First-principles data

Calculations on ScHg2AgSe2S2 in P1 with DFT-PBEsol yield a volume of 25.7 Å³ per atom.

Calculations on RuFeP4 in P2/m (+2% biaxial strain in the (001) plane) with DFT (r2SCAN) yield a volume of 14.1 Å³ per atom.

Calculations on magnesium metagermanate in P2_1/m (under an applied pressure of 2 GPa) with r2SCAN+D3(BJ) yield a volume of 11.5 Å³ per atom. In the lab, MgGeO3 (C2/c) at ambient pressure shows a volume of 10.88 Å³/atom (293 K, diffraction).

With TM, we obtain for PdPt4CdSb in P4/mmm a volume of 17.1 Å³ per atom.

With PET-MAD-S 1.6 (machine-learned potential), we obtain for Cu2C2N2SeS in Pm a volume of 18.1 Å³ per atom.

Calculations on GaAl2P2As in I4mm with DFT-PBEsol yield a volume of 16.9 Å³ per atom.

Calculations on rhombohedral bismuth telluride in R-3m (+0.8% [0001] uniaxial strain) with rVV10 yield a volume of 36.2 Å³ per atom. In the lab, unstrained Bi2Te3 (R-3m) shows a volume of 33.87 Å³/atom (diffraction).

With hybrid DFT (HSE06), we obtain for PdZrGe in P6_3mc a volume of 17.6 Å³ per atom.